Computed values

optB86b-vdW predicts that NbTe₃ in Cmcm, no. 63 has a volume of 26.4 Å³/atom. As measured, NaSr4B3N6 (Im-3m) has a volume of 15.48 Å³/atom (diffraction). r²SCAN predicts that NaSr₄B₃N₆ in Im-3m, no. 229 has a volume of 15.3 Å³/atom.